Q: What does r²SCAN+rVV10 give for Na2ZnPo2 (Ibam)?
A: The energy of formation is -0.68 eV per atom.

Task: estimate the DFT-r2SCAN result for Ca2CuAu (Amm2).
Answer: energy of formation -0.49 eV per atom

Q: What does r²SCAN+rVV10 give for CuPtCl4 (C2/c)?
A: The energy of formation is -0.65 eV per atom.

Q: What does DFT-r2SCAN give for Ti3Mn2Ru (P4/mmm)?
A: The energy of formation is -0.37 eV per atom.

Q: What does DFT-r2SCAN give for Zr3Co3Si (C2/m)?
A: The energy of formation is -0.41 eV per atom.

Task: estimate the DFT-r2SCAN result for Ta6Nb3Mo (P21/m).
Answer: energy of formation -0.04 eV per atom

Q: What does r²SCAN+U give for Rb4CuZn3F12 (I4/mmm)?
A: The energy of formation is -2.72 eV per atom.

Q: What does r²SCAN+rVV10 give for SrBr2·2H2O (C2/m)?
A: The energy of formation is -1.51 eV per atom.
Experiment gives SrBr2(H2O)2 (phase not stated) a formation enthalpy of -1330 kJ/mol (single crystal).

Q: What does DFT-r2SCAN give for YCu2Al (P63/mmc)?
A: The energy of formation is -0.39 eV per atom.

Task: estimate the r²SCAN+U result for Na2NiCoF6 (P21/c).
Answer: energy of formation -2.62 eV per atom

Task: estimate the DFT-r2SCAN result for PuAl2 (Fd-3m).
Answer: energy of formation -0.48 eV per atom
Measurements on it find a formation enthalpy of -142.3 kJ/mol (solution calorimetry).

Q: What does r²SCAN+rVV10 give for CsLaBeSe3 (Cmcm)?
A: The energy of formation is -1.65 eV per atom.

Q: What does DFT-r2SCAN give for Zr3Ni3PdAs4 (Pm)?
A: The energy of formation is -0.87 eV per atom.

Q: What does DFT-r2SCAN give for SrReO2N (Pmma)?
A: The energy of formation is -1.91 eV per atom.

Task: estimate the DFT-r2SCAN result for Y10Si3Se7 (C2/m).
Answer: energy of formation -1.79 eV per atom

Task: estimate the DFT-r2SCAN result for WCrP2 (Pmc21).
Answer: energy of formation -0.44 eV per atom

Task: estimate the DFT-r2SCAN result for Al2CrS4 (Imma).
Answer: energy of formation -1.12 eV per atom

Task: estimate the DFT-r2SCAN result for AgCuOS (P21/m).
Answer: energy of formation -0.29 eV per atom

Q: What does r²SCAN+rVV10 give for RbScGeSe3 (P21/m)?
A: The energy of formation is -1.35 eV per atom.

Task: estimate the DFT-r2SCAN result for Co2Al9 (P21/c).
Answer: energy of formation -0.28 eV per atom
Experimentally, it has a formation enthalpy of -79.2 kcal/mol (298 K).

Q: What does r²SCAN+rVV10 give for K2Tl2P2S6 (C2/m)?
A: The energy of formation is -0.76 eV per atom.

Task: estimate the DFT-r2SCAN result for AgNi2S3 (P-3m1).
Answer: energy of formation -0.37 eV per atom

Q: What does DFT-r2SCAN give for Ca3Ag2In (P4/mmm)?
A: The energy of formation is -0.38 eV per atom.

Task: estimate the DFT-r2SCAN result for ordered Ag2Te0.5S0.5 (Imma).
Answer: energy of formation -0.06 eV per atom

Q: What does DFT-r2SCAN give for Ba4La4Cu4O9(BO3)3 (Pmm2)?
A: The energy of formation is -2.64 eV per atom.

Task: estimate the r²SCAN+rVV10 result for NaNbOBr4 (C2).
Answer: energy of formation -1.61 eV per atom

Task: estimate the r²SCAN+rVV10 result for Rb3Pu2ZrSe6 (C2/m).
Answer: energy of formation -1.73 eV per atom

Task: estimate the r²SCAN+rVV10 result for P2O3 (P21/c).
Answer: energy of formation -1.65 eV per atom
Experimentally, P4O6 (P21/m) has a formation enthalpy of -1640.1 kJ/mol (derived using P4O10 formation enthalpy of -2983.1 kJ/mol).

Task: estimate the DFT-r2SCAN result for Mg12In6Ga (R-3).
Answer: energy of formation -0.04 eV per atom

Q: What does DFT-r2SCAN give for Ca2RhO3 (Immm)?
A: The energy of formation is -2.35 eV per atom.

Q: What does DFT-r2SCAN give for Ba2Zn2Ga (C2/m)?
A: The energy of formation is -0.28 eV per atom.

Q: What does r²SCAN+U+rVV10 give for RbLaCo2Cl8 (R-3)?
A: The energy of formation is -1.75 eV per atom.